Simulation summary

Crystal, Symmetry, System, Functional, Remark, Result, experiment
tetragonal NbTiN₂, P4/nmm, on the lattice of HfTiN2, DFT-PBEsol, -, average nearest-neighbor distance 2.139 Å; mean bond length between the Nb site and its 6 nearest neighbours 2.207 Å, -
orthorhombic FeAs₂, Pnnm, -3% uniaxial strain along [100], DFT-PBEsol, -, unit-cell parameter a 5.093 Å; lattice parameter b 5.948 Å; c lattice constant 2.875 Å; crystallographic density Dx 7.844 g/cm³; average nearest-neighbor distance 2.321 Å; shortest As–neighbor distance in the first coordination shell 2.321 Å, "FeAs2 (Pnnm): a = 5.301, b = 5.986, c = 2.882 Å (powder, on the paper's own axes); unstrained FeAs2 (Pnnm): density 7.38 g/cm³"
orthorhombic InGaBAs₃, Imm2, -, PET-OMat-S (machine-learned potential), -, lowest Γ-point phonon frequency excluding acoustic modes (imaginary reported as negative) 57.92 cm-1, -
ScInN2, R3m, -, DFT-PBE, -, hole effective mass (harmonic mean over directions) 0.946 m0, -
matlockite-type BaFCl, P4/nmm, -, PET-OMAD-S (machine-learned potential), without LO-TO splitting, highest optical phonon frequency at Γ 276 cm-1, -
wurtzite ZnO, -, "+3.6% biaxial strain in the (0001) plane, other dimensions held", PBE+D3(BJ), -, CBM effective mass 0.15 m0, unstrained ZnO (P63mc): electron mass 0.24 mₑ
trigonal ordered Sc₀.₅Ga₀.₅N, P3m1, +1.5% biaxial strain in the (0001) plane, DFT-PBEsol, -, unit-cell parameter a 3.409 Å; c lattice constant 5.115 Å; crystallographic density Dx 4.603 g/cm³; average nearest-neighbor distance 1.991 Å; shortest Ga–neighbor distance in the first coordination shell 1.946 Å; d_max from Ga to its first coordination shell 2.030 Å, -
tetragonal NbSiAs, P4/nmm, at 2 GPa, DFT (LDA), -, computed band gap Eg 0.0 eV, "NbSiAs (P4/nmm) at ambient pressure: band gap 0 eV (a metal, no gap)"
zinc-blende ZnSe, -, at 2 GPa, DFT-PBEsol, -, "ν_VRH 0.330; speed of sound (longitudinal, polycrystalline) 4.521 km s⁻¹; polycrystalline transverse sound velocity 2.275 km s⁻¹; Debye characteristic temperature from elastic data 272.4 K", "ZnSe (F-43m) at ambient pressure: longitudinal speed of sound 4.27 km/s (298 K), transverse speed of sound 2.46 km/s, Debye temperature 278.5 K (from elastic constants, ultrasonic elastic constants at low temperature); ZnSe (zinc blende, F-43m) at ambient pressure: Poisson's ratio 0.28"
AlBN2, R3m, -1.5% biaxial strain in the (0001) plane, PET-OMat-S (machine-learned potential), -, strain energy per atom 7.436 meV per atom; mean in-plane stress σ∥ (positive = tensile) -9.695 GPa, -
face-centered cubic Pt, -, -, AM05, -, Debye characteristic temperature from elastic data 243.9 K, Debye temperature 240 K (compiled low-temperature limit)
LuTl3, Pm-3m, -, WC, doubtful, DOS within ~0.2 eV of EF 0.436 states/eV per atom; mean Fermi velocity ⟨vF⟩ 7.492 10⁵ m/s, -